First-principles data

## dolomite CaMgC2O6 (space group R-3)
PET-OMAD-S (machine-learned potential) results
volume: 10.6 Å³ per atom
experiment: volume = 10.72 Å³/atom (diffraction)

## AgCuSb2 (space group P-3m1)
PET-OMat-S (machine-learned potential) results
volume: 22.2 Å³ per atom

## δ-TiCu
PBEsol results
volume: 13.7 Å³ per atom
experiment: volume = 14.08 Å³/atom (diffraction)

## delta-TiH2, 4 GPa
PBE results
volume: 7.0 Å³ per atom
experiment: TiH2 (Fm-3m) at ambient pressure: volume = 7.42 Å³/atom (diffraction)

## Pb2MgS3 (space group P-3m1)
PBEsol results
volume: 22.9 Å³ per atom

## Sc2GaN3 (space group P-3m1)
PBEsol results
volume: 10.6 Å³ per atom

## ZrWC (space group P3m1)
r2SCAN results
volume: 14.4 Å³ per atom

## half-Heusler LuPdSb
PET-OMat-S (machine-learned potential) results
volume: 23.1 Å³ per atom